Calculated properties

CuAu-ordered GaInP2, +2% biaxial strain in the (001) plane by PBE (remark: without LO-TO splitting) => highest Γ-point phonon frequency 314 cm^-1; vs experiment: unstrained GaInP2 (alloy, F-43m): highest zone-centre phonon = 372 cm⁻¹ (infrared transmission)
Pb2SnO6 (C2/m) by PBEsol (remark: without LO-TO splitting) => highest Γ-point phonon frequency 611 cm^-1
MnCd4Se5 (R3m) by MACE-MPA-0 (machine-learned potential) (remark: without LO-TO splitting) => highest Γ-point phonon frequency 209 cm^-1
NbZrPb2O6 (P4mm) by SevenNet-0 (machine-learned potential) (remark: without LO-TO splitting) => highest Γ-point phonon frequency 570 cm^-1
GeSi7 (P-43m), -2.4% biaxial strain in the (001) plane by PBE (remark: without LO-TO splitting) => highest Γ-point phonon frequency 509 cm^-1
manganese monoselenide (P63/mmc), +1% uniaxial strain along [0001] by PBE (remark: without LO-TO splitting) => highest Γ-point phonon frequency 191 cm^-1
ScCl3 (R-3), +4.5% biaxial strain in the (0001) plane, other dimensions held by r²SCAN+rVV10 (remark: without LO-TO splitting) => highest Γ-point phonon frequency 334 cm^-1
Zr2BiNaO6 (P4/mmm) by PBEsol (remark: without LO-TO splitting) => highest Γ-point phonon frequency 771 cm^-1
SnTi2BaO6 (Fm-3m) by PBEsol (remark: without LO-TO splitting) => highest Γ-point phonon frequency 775 cm^-1
NaCl-type silver monochloride, +0.8% biaxial strain in the (111) plane by PBE+D3(BJ) (remark: without LO-TO splitting) => highest Γ-point phonon frequency 118 cm^-1; vs experiment: unstrained AgCl (Fm-3m): highest zone-centre phonon = 119 cm⁻¹ (25 K, far-infrared reflection)
monoclinic AlNbO4 (C2/m), -4.5% biaxial strain in the (001) plane, other dimensions held by PBE (remark: without LO-TO splitting) => highest Γ-point phonon frequency 966 cm^-1
YAgO2 (P63/mmc), +2.4% biaxial strain in the (0001) plane by PBE (remark: without LO-TO splitting) => highest Γ-point phonon frequency 614 cm^-1
MoW2 (P-3m1), +0.75% biaxial strain in the (0001) plane by PBEsol (remark: without LO-TO splitting) => highest Γ-point phonon frequency 224 cm^-1
MgF2 (P6222) by PBEsol (remark: without LO-TO splitting) => highest Γ-point phonon frequency 634 cm^-1; vs experiment: MgF2 (rutile, P42/mnm): highest zone-centre phonon = 511.2 cm⁻¹ (single crystal, 300 K, Raman spectroscopy)
LiInS2 (Pna21) by PBEsol (remark: without LO-TO splitting) => highest Γ-point phonon frequency 382 cm^-1; vs experiment: highest zone-centre phonon = 400 cm⁻¹ (at room temperature, by infrared reflectivity, on a single crystal)
Al2NP (R3m), -1.5% biaxial strain in the (0001) plane by CHGNet 0.3.0 (machine-learned potential) (remark: doubtful: it relaxed to a cell whose proportions differ from the given one's by over 8%; without LO-TO splitting) => highest Γ-point phonon frequency 475 cm^-1